Formula & Symmetry & Case & experiment & Method & Remark & Result \\
\hline
hexagonal Mn4GaSb & P-6m2, no. 187 & - & - & DFT-r2SCAN & - & largest atomic moment 3.76 μB; magnetisation 0.00 T; size of the spin polarisation at Fermi level 0.00 %; lead of parallel spins over the best other order -63 meV per magnetic atom \\
GeSeS & I212121 & - & GeSeS (α): density = 4 g/cm³ & r²SCAN+rVV10 & - & density 4.03 g/cm³; energy above competing phases 4 meV/atom; cohesive energy 3.63 eV/atom \\
orthorhombic YTiGe & Pnma, no. 62 & - & YTiGe (P4/nmm): volume = 20.85 Å³/atom (diffraction) & DFT-PBEsol & - & volume 20.3 Å³ per atom \\
rhombohedral Be3WO6 & R3, no. 146 & - & - & DFT-r2SCAN & - & net magnetic moment 0.00 μB per atom \\
orthorhombic calcium scandate & Cmcm, no. 63 & - & - & DFT-HSE06 & - & calculated band gap 4.49 eV \\
trigonal DyZr3N2 & P-3m1, no. 164 & - & - & DFT-r2SCAN & - & formation energy -1.29 eV per atom \\
CoB & Cmcm & - & - & DFT-r2SCAN & the magnetic order is undecided & largest atomic moment 0.24 μB; magnetisation 0.00 T; size of the spin polarisation at Fermi level 0.00 %; lead of parallel spins over the best other order 0.0 meV per magnetic atom \\
tetragonal LiY2CoC2 & P4_2/mnm, no. 136 & double counting: fixed, bands: pbesol, kelvin: 600 & - & PBEsol+DMFT at 600 K with a fixed double counting, paramagnetic & - & paramagnet's gap by DMFT 0.0 eV; mass enhancement by DMFT 2.09; electronic heat capacity coefficient γ by DMFT, per formula unit 28.1 mJ/(mol K²); paramagnet's largest lasting local moment along one axis by DMFT 0.99 μB; largest instantaneous local moment along one axis by DMFT 1.66 μB \\